First-principles data

crystal; symmetry; case; theory; remark; result; experiment
thallium aluminum fluoride TlAlF4; P4/mmm, No. 123; -; BEEF-vdW; without LO-TO splitting; top zone-centre optical mode 603 1/cm; -
scheelite HfGeO4; -; uniaxial [100] strain of +2.4%; DFT (PBEsol); -; "lowest Γ-point phonon frequency excluding acoustic modes (imaginary reported as negative) 135.6 1/cm; one-third of the trace of the high-frequency dielectric tensor 4.790; long-wavelength refractive index n_∞ averaged over polarisation directions 2.189"; -
magnesium cadmium zinc selenide Mg2CdZnSe4; I-42m, No. 121; -; DFT (PBEsol); -; "hole effective mass (harmonic mean over directions) 0.334 m0; G_VRH 17.50 GPa; isotropic Young's modulus in the Voigt–Reuss–Hill (VRH) scheme 47.24 GPa; elastic modulus C11 66.75 GPa; elastic modulus C12 46.15 GPa"; -
Ba3In2As4; C2/c; -; r2SCAN+D4; -; atomic volume 32 A^3/atom; -
LuZn; Pm-3m; on the lattice of ScZn; rev-vdW-DF2; -; computed band-gap energy 0.0 eV; -
titanium platinum silicide TiPtSi; P63mc, No. 186; cell parameters taken from TiCoSi; HSEsol; -; density of states within about 0.2 eV of the Fermi energy 0.259 states/eV per atom; -
Mg4SeTe3; I-42m, No. 121; -; HISS+SOC; -; atomic volume 32 A^3/atom; -
Na2TeO4; I-42m, No. 121; -; DFT (PBEsol); -; electron effective mass 0.66 m0; -
silver lead tin chloride Ag2PbSnCl6; R3, No. 146; -; DFT (PBEsol); -; "G_VRH 3.88 GPa; isotropic Young's modulus in the Voigt–Reuss–Hill (VRH) scheme 11.16 GPa; elastic modulus C11 39.25 GPa; elastic modulus C12 33.93 GPa; elastic modulus C13 25.43 GPa"; -
In2Ga3P3S3; Pmm2; -; MACE-MPA-0 (machine-learned potential); -; incompressibility 48 GPa; -
C40 NbSi2; P6222; -; rMS-RPBEl; -; enthalpy of formation -0.5 eV per atom; formation enthalpy -138.1 kJ/mol (hexagonal, 298 K)
Cs3Ag2Cl2Br3; I4/mmm, No. 139; -; DFT-LDA; -; hole effective mass (harmonic mean over directions) 1.251 m0; -
CaWO4; I41/a; +2% uniaxial strain along [001]; r2SCAN meta-GGA; -; "unit cell dimension a 5.221 Å; c 11.57 Å; calculated density 6.066 g/cm3; nearest-neighbor distance averaged over all atoms 1.900 Å; distance from calcium to the closest atom in its first coordination shell 2.458 Å; longest Ca–neighbour distance in the first coordination sphere 2.471 Å"; "unstrained CaWO4 (I41/a): density 6.06 g/cm³ (phosphor); unstrained CaWO4 (scheelite, I41/a): a = 5.24, c = 11.35 Å (powder, XRD)"
hafnium nickel aluminum antimonide Hf2Ni2AlSb; I-42d, No. 122; -; SevenNet-l3i5 (machine-learned potential); -; "elastic modulus C44 35.88 GPa; ν (Hill average) 0.352; longitudinal sound velocity v_l (polycrystalline) 4.594 km/s; aggregate shear-wave velocity V_S 2.197 km/s; θ_D from elastic constants 278.5 K"; -
Ga4PAsSb2; Pmm2; -; mTASK; -; electron effective mass 0.07 m0; -
B2NP; P3m1; +2% biaxial strain in the (10-10) plane; HSE06 hybrid DFT; -; atomic volume 9 A^3/atom; -
YInN2; I-42d; -; DFT (PBEsol); -; "elastic modulus C33 149.5 GPa; elastic modulus C44 56.12 GPa; ν (Hill average) 0.377; longitudinal sound velocity v_l (polycrystalline) 5.410 km/s; aggregate shear-wave velocity V_S 2.402 km/s; θ_D from elastic constants 316.1 K"; -
intermetallic ScZrCo2; Cmmm, No. 65; -; DFT (PBEsol); -; "density of states within about 0.4 eV of the Fermi energy 0.761 states/eV per atom; spin polarization near E_F 5.79 %; frequency of the highest optical mode at Γ in the computed cell 283.5 1/cm; maximum local spin moment 0.644 μB"; -
copper sulfide Cu3S2; R32, No. 155; -; r2SCAN+SOC; -; density of states within about 0.4 eV of the Fermi energy 0.712 states/eV per atom; -
NiP2; Pnnm; -; PET-OMAD-S (machine-learned potential); -; atomic volume 13 A^3/atom; NiP2 (C2/c): volume 14.59 Å³/atom (diffraction)
LuTaN2O; Ima2, No. 46; -; DFT (PBEsol); -; enthalpy of formation -2.0 eV per atom; -
In3P2As; I-4m2, No. 119; -; SCAN+rVV10; -; electron effective mass 0.04 m0; -
hafnium nickel phosphide HfNiP; P-6m2, No. 187; -; MACE-MPA-0 (machine-learned potential); -; atomic volume 14 A^3/atom; -
zirconium nitride Zr4N; Cmmm, No. 65; -; HSE06 hybrid DFT; -; lowest Γ-point phonon frequency excluding acoustic modes (imaginary reported as negative) 54.57 1/cm; -
La2SSeH2; P-3m1; -; r2SCAN meta-GGA; -; static relative permittivity 15; -
potassium silver selenide KAg3Se2; P-3m1, No. 164; -; r2SCAN meta-GGA; -; computed minimum vertical band gap 2.223 eV; -
B1 RbH; -; -; r2SCAN meta-GGA; -; atomic volume 27 A^3/atom; volume 27.50 Å³/atom (diffraction)
BaCd2C3N6; C2/m; -; HSE06 hybrid DFT; -; computed band-gap energy 3.7 eV; -
tantalum zirconium boride TaZrB4; P6/mmm, No. 191; -; r2SCAN meta-GGA; -; atomic volume 10 A^3/atom; -
intermetallic Ta4W; R-3m, No. 166; -; r2SCAN meta-GGA; -; lowest Γ-point phonon frequency excluding acoustic modes (imaginary reported as negative) 129.3 1/cm; -
indium aluminum nitride In3Al2N5; R3m, No. 160; -; DFT (PBEsol); -; enthalpy of formation -0.5 eV per atom; -
Hg5S4Te; I-4; -; DFT (PBEsol); without LO-TO splitting; top zone-centre optical mode 272 1/cm; -